Simulation summary

| Compound | Space group | Case | measured | Theory | Remark | Result |
|---|---|---|---|---|---|---|
| L12 CrPd3 | Pm-3m | - | - | hybrid DFT (HSE06) | - | near-Fermi-level density of states (DOS, window half-width ≈ 0.4 eV) 0.700 states/eV per atom; spin polarisation of the electronic states near the Fermi level -20.35 %; largest atomic spin magnetic moment 3.866 μ_B |
| Mn$_2$RuGa | P4/mmm | on the lattice of Mn2FeGa | - | PBEsol+DMFT | - | computed band gap 0.0 eV |
| SrPd$_2$In | R-3m | - | - | DFT (r2SCAN) | - | crystal density 7.152 g/cc; average nearest-neighbor distance ⟨d$_{NN}$⟩ 2.810 Å; length of lattice vector a 4.636 Å; unit-cell parameter c 15.54 Å; shortest Pd nearest-neighbor distance 2.721 Å |
| BaMg$_2$LaFe | P4/mmm | - | - | DFT (r2SCAN) | - | near-Fermi-level density of states (DOS, window half-width ≈ 0.2 eV) 0.843 states/eV per atom |
| C$_{50}$H$_{56}$F$_4$N$_4$S$_2$ | P-1 | - | - | rMS-RPBEl | doubtful | electron effective mass m* 1.95 m_e |
| diphosphorus triselenide | P-3m1 | - | - | DFT (r2SCAN) | doubtful: it includes the strain energy of another functional's geometry | ΔE$_f$ 0.1 eV per atom |
| AgGaSTe | R3m | - | - | rev-vdW-DF2 | - | ΔE$_f$ -0.1 eV per atom |
| Ag$_3$NbSe$_3$Te | R3m | - | - | DFT (r2SCAN) | - | electron effective mass m* 1.18 m_e |
| Tl2GeTe | I-42d | - | - | PET-OMat-S (machine-learned potential) | - | C$_{44}$ 19.51 GPa; isotropic Poisson ratio (VRH) 0.289; polycrystalline longitudinal sound velocity 2.612 km s⁻¹; transverse wave speed c$_T$ in a polycrystalline solid 1.422 km s⁻¹; elastic-constant Debye temperature T$_D$ 141.8 K |
| NaCl-type cadmium sulphide | - | - | CdS (F-43m): volume 24.81 Å³/atom (diffraction) | hybrid DFT (HSE06) | - | mean atomic volume 20 A^3/atom |
| Ag$_2$FeCuSb$_2$O$_8$ | P-4 | - | - | DFT (PBEsol) | - | isotropic shear modulus μ (Hill approximation) 10.05 GPa; E$_{VRH}$ 28.29 GPa; C$_{11}$ 146.1 GPa; C$_{12}$ 80.38 GPa; C$_{13}$ 38.01 GPa; C$_{33}$ 31.60 GPa |
| Au$_8$Ba$_2$Bi$_3$Sb | Pm | - | - | DFT (r2SCAN) | doubtful: it includes the strain energy of another functional's geometry | ΔE$_f$ -0.3 eV per atom |
| Pb$_3$CdSe$_4$ | Amm2 | at 4 GPa | - | hybrid DFT (HSE06) | - | absorption edge at α = 10 μm⁻¹ 1.845 eV; power reflection coefficient at 589 nm 49.37 %; n at 193 nm 1.202; optical constant k at λ = 193 nm 2.032 |
| Ru$_7$Ga$_3$ | C2/m | - | - | DFT (PBEsol) | - | crystal density 11.21 g/cc; average nearest-neighbor distance ⟨d$_{NN}$⟩ 2.538 Å; length of lattice vector a 12.45 Å; b 4.329 Å; unit-cell parameter c 5.191 Å; β (conventional cell) 104.0 ° |
| Mg2PdH4 | I4/mmm | - | - | DFT (r2SCAN) | - | C$_{33}$ 184.1 GPa; C$_{44}$ 35.08 GPa; isotropic Poisson ratio (VRH) 0.276; polycrystalline longitudinal sound velocity 5.536 km s⁻¹; transverse wave speed c$_T$ in a polycrystalline solid 3.080 km s⁻¹; elastic-constant Debye temperature T$_D$ 490.1 K |
| 15R-ZnS | R3m | +1.5% biaxial strain in the (0001) plane | unstrained ZnS (zincblende, F-43m): band gap 3.85 eV (19 K, measured value quoted from literature) | DFT-LDA | - | computed band gap 2.2 eV |
| hexagonal diamond silicon | - | +2.25% shear strain between [0001] and [1-100] | unstrained Si (4H, P63/mmc): optical gap 1.2 eV (single crystal) | HISS | - | computed band gap 1.2 eV |
| La$_2$MoO$_6$ | I-42m | at 12 GPa | La2MoO6 (I-42m) at ambient pressure: band gap 3.65 eV (powder, absorption edge from reflection spectrum) | hybrid DFT (HSE06) | - | computed minimum direct band gap 4.983 eV; median photon energy of the optical transitions 9.687 eV |
| BaO2 | I41/amd | - | - | mTASK | - | computed band gap 0.0 eV |
| FeRh$_2$S$_4$ | P-1 | +2% uniaxial strain along [001], other dimensions held | - | HISS | doubtful: the result may owe much to the strain of another method's geometry | largest atomic spin magnetic moment 1.776 μ_B |
| NbMoSeTe$_3$ | P-6m2 | - | - | r²SCAN+rVV10 | - | mean atomic volume 25 A^3/atom |
| Mn$_{21}$B$_6$As$_2$ | Fm-3m | - | - | DFT (PBE) | - | ΔE$_f$ -0.2 eV per atom |
| Y$_5$Mn$_3$Sb$_8$ | R-3m | - | - | DFT (r2SCAN) | - | near-Fermi-level density of states (DOS, window half-width ≈ 0.4 eV) 0.392 states/eV per atom; spin polarisation of the electronic states near the Fermi level 69.93 %; largest atomic spin magnetic moment 4.173 μ_B |
| Gd2O2Te | I4/mmm | - | - | hybrid DFT (HSE06) | - | computed band gap 1.8 eV |